compound; symmetry; case; theory; remark; calculated smallest direct gap [eV]; measured
LaNbO6Sr2; R-3, #148; -; hybrid DFT (HSE06); -; 5.047; -
ScInAl2N4; R3m; +1.5% biaxial strain in the (0001) plane; hybrid DFT (HSE06); -; 3.706; -
K2TeI6; Fm-3m; -; DFT (r2SCAN); -; 1.833; -
Li4Sb2Sr; R-3m, #166; -; SCAN+rVV10; -; 1.858; -
Cs3Ag3As2; R-3m; -; r2SCAN+D3(BJ)-ATM+SOC; -; 1.800; -
Cu2O2Sr; I4_1/amd, #141; uniaxial strain ∥ [001]: -2%; HSE03; -; 2.991; unstrained Cu2O2Sr (I41/amd): band gap 3.3 eV (298 K)
B1 GaN; -; (110) biaxial strain, ε∥ = +4.5%, ε⊥ = 0; DFT (r2SCAN); -; 2.009; unstrained GaN (wurtzite, P63mc): band gap 3.39 eV (298 K)
AgF6KTi; P312, #149; keeping the KAgZrF6 lattice; SCAN0; -; 5.793; -
GeSi2; P3m1, #156; uniaxial strain ∥ [0001]: +1.2%; MS1; -; 1.998; -
ordered Ga0.25Al0.75N; P-43m, #215; (001) biaxial strain, ε∥ = +1.5%, ε⊥ = 0; evGW0@r2SCAN; -; 4.944; Ga0.25Al0.75N (alloy, wurtzite, P63mc): band gap 5.25 eV (film, 300 K, deep-UV photoluminescence)
CdMgO5Zn3; Imm2, #44; -; DFT (LDA); -; 0.636; -
cubic FOY; F-43m, #216; -; B1WC; -; 7.450; FOY (R-3m): band gap 7.2 eV (powder)
GaInSb3Tl; Cc, #9; -; HISS; doubtful: the result may have an error that comes from the set-up or the analysis; 0.278; -
AtH4N; Imm2, #44; (001) in-plane biaxial strain of +1%; hybrid DFT (HSE06); -; 3.867; -
Ag2HfI6; R-3, #148; -; GW (G0W0@PBEsol); -; 2.642; -
Al2Mg2S2Se3; P-3m1, #164; -; MGGAC; -; 3.120; -